DFT results

Task: estimate the HSE06 result for monoclinic SnCdNaKS₄ [C2, no. 5].
Answer: median energy of the optical transitions 6.966 eV

Q: What does r2SCAN+D3(BJ) give for neutral antisite sulfur on the tin sublattice (S_Sn) (site 1 of 4) in monoclinic ordered SnS₁.₇₅Te₀.₂₅ [Pm, no. 6] (24-atom cell, from the pure elements)?
A: The defect formation energy is 2.74 eV.

Q: What does r2SCAN give for tetragonal AuPtTi [I4mm, no. 107]?
A: The volume is 16.1 Å³ per atom.

In experiments on Cu2PbO2 (C2/c), the band gap is 1.7 eV (powder, optical measurement).
Task: estimate the PBEsol+U result for tetragonal Cu₂PbO₂ [I4₁/amd, no. 141].
Answer: computed band gap 0.82 eV

Task: estimate the SCAN+rVV10 result for the (100) face of tetragonal ScSbTe [I4/mmm, no. 139] (4.1 Å film) (remark: doubtful: it includes the strain energy of another functional's geometry).
Answer: surface energy 0.47 J/m²

Q: What does HSE06 give for a substitutional copper impurity at the tin site (Cu_Sn) in Cu3Au-type SnPt₃ (1 in 8)?
A: The density of states within about 0.4 eV of the Fermi level is 0.378 states/eV per atom.

Task: estimate the BEEF-vdW result for monoclinic ScY₂LaO₆ [Cm, no. 8].
Answer: hole mass (harmonic mean over directions) 1.242 m_e

Task: estimate the HISS result for a neutral Se vacancy (next to 1 Mo and 2 Re) in Mo3ReS4Se4 [Pmm2] (24-atom cell) (remark: doubtful: the average over energy may be far from the value at the Fermi level itself, and can even change the other way).
Answer: density of states within about 0.4 eV of the Fermi level 0.057 states/eV per atom

Q: What does HSE06 give for a neutral vacant barium site (Va_Ba) in rhombohedral RuLaBa₂O₆ [R3̄, no. 148] (30-atom cell) (remark: not the ground state; doubtful)?
A: The computed widest gap near the Fermi level is 0.708 eV.

Task: estimate the MN15-L result for Cu4ZnCdO8 [F-43m].
Answer: largest spin moment on one atom 0.935 μB

Task: estimate the r2SCAN result for neutral antisite gold on the bismuth sublattice (Au_Bi) in orthorhombic BiAu₂In [Pmmn, no. 59] (32-atom cell, from the pure elements).
Answer: defect formation energy 0.41 eV

Q: What does SevenNet-l3i5+D3(BJ) (machine-learned potential) give for F substituting for O (site 3 of 4) in K2CdP2O7 [C2/c] (1 in 14)?
A: The substitution energy is 0.88 eV.

In experiments on Pt3O4 (phase not stated), the formation enthalpy is -163 kJ/mol (298 K).
Task: estimate the HSE06 result for Pt3O4 [Pm-3n] (remark: doubtful: it includes the strain energy of another functional's geometry).
Answer: energy of formation -0.45 eV per atom

Task: estimate the HSE06 result for TaNb2Mn3 [P4/mmm].
Answer: density of states within about 0.2 eV of the Fermi level 0.208 states/eV per atom

Q: What does BEEF-vdW give for the (11-20) surface of YScSe2 [R3m] (7.6 Å film) (remark: doubtful: it includes the strain energy of another functional's geometry)?
A: The surface energy is 0.94 J/m².

Task: estimate the PBEsol result for orthorhombic AuScBaTe₃ [Cmcm, no. 63].
Answer: shear modulus (Hill average) 19.97 GPa, Young's modulus (Hill average) 52.03 GPa, Poisson's ratio (Hill average) 0.303, longitudinal speed of sound in a polycrystal 3.119 km/s, transverse speed of sound in a polycrystal 1.659 km/s and elastic Debye temperature 179.5 K

Task: estimate the AM05 result for monoclinic Ga₅AsNSb₃ [Cm, no. 8] (remark: doubtful: it includes the strain energy of another functional's geometry).
Answer: energy of formation -0.10 eV per atom

Q: What does r2SCAN give for the (110) surface of MnFe3Co [Imm2] (4.0 Å film) (remark: doubtful: it includes the strain energy of another functional's geometry)?
A: The surface energy is 1.97 J/m².

Task: estimate the r2SCAN+SOC result for the (110) face of tetragonal Pd₃RhSc₄ [P4/mmm, no. 123] (6.8 Å film) (remark: doubtful: it includes the strain energy of another functional's geometry).
Answer: surface energy 1.38 J/m²

Task: estimate the r2SCAN result for the (111) face of AuCu3-type Sn₃Yb (10.7 Å film).
Answer: mean distance to the nearest neighbour 3.219 Å, distance between the film's outermost nuclei 8.074 Å and shortest distance between two atoms 3.202 Å

Task: estimate the LDA result for tetragonal Ru₃NbGe₂ [P4/mmm, no. 123].
Answer: density of states within about 0.4 eV of the Fermi level 0.583 states/eV per atom

Q: What does r2SCAN give for a substitutional tin impurity at the gallium site (Sn_Ga) (site 2 of 2) in monoclinic Al₄Ga₃BN₈ [Cm, no. 8] (1 in 12)?
A: The net spin moment of the cell is 1 μB and the largest spin moment on one atom is 0.121 μB.

Task: estimate the optB86b-vdW result for the (001) face of tetragonal NiZrSi [I4/mmm, no. 139] (19.4 Å film).
Answer: work function 3.27 eV

Measurements on GeBi2Te4 (R-3m) find a band gap of 0.2 eV (0 K).
Task: estimate the MVS result for rhombohedral GeBi₂Te₄ [R3̄m, no. 166].
Answer: computed widest gap near the Fermi level 1.144 eV and computed gap between filled and empty levels 1.144 eV

Q: What does DD-RSH-CAM give for Li substituting for K in KNaNb2O6 [Pm] (1 in 4)?
A: The computed widest gap near the Fermi level is 4.200 eV and the computed gap between filled and empty levels is 4.200 eV.

Task: estimate the HSE06 result for orthorhombic Ca₂OS [Pmmn, no. 59].
Answer: energy of formation -2.59 eV per atom

Task: estimate the HISS result for Ti substituting for V (next to 1 Al, 7 Cr and 6 V) in V6Cr5Al [C2/m] (1 in 12) (remark: doubtful: the cells may differ in a second way, such as a distortion that only some of them made, so their differences needn't come from the stated change).
Answer: density of states within about 0.4 eV of the Fermi level 0.426 states/eV per atom

Q: What does SevenNet-l3i5 (machine-learned potential) give for a neutral vacant oxygen site (Va_O) (next to 2 Hf and 1 Ti) in monoclinic TiHf₂GeO₈ [P2/m, no. 10] (24-atom cell, from the pure elements)?
A: The defect formation energy is 6.22 eV.

Task: estimate the HSE06+D3(BJ) result for a substitutional iodine impurity at the selenium site (I_Se) (site 3 of 7) in triclinic ordered NbWSe₃.₅Te₀.₅ [P1, no. 1] (1 in 14) (remark: doubtful: the cells may differ in a second way, such as a distortion that only some of them made, so their differences needn't come from the stated change).
Answer: density of states within about 0.4 eV of the Fermi level 0.266 states/eV per atom

Q: What does AM05 give for a substitutional lanthanum impurity at the yttrium site (La_Y) in hexagonal YSeF [P6̄m2, no. 187] (1 in 8)?
A: The computed widest gap near the Fermi level is 1.409 eV and the computed gap between filled and empty levels is 1.409 eV.

Q: What does PBEsol give for the (101̄0) face of hexagonal Al₃MnZr₃Si₂ [P6̄2m, no. 189] (11.4 Å film)?
A: The work function is 3.72 eV.

Task: estimate the r2SCAN result for monoclinic Ga₃CuTi₃ [C2/m, no. 12].
Answer: density of states within about 0.4 eV of the Fermi level 0.662 states/eV per atom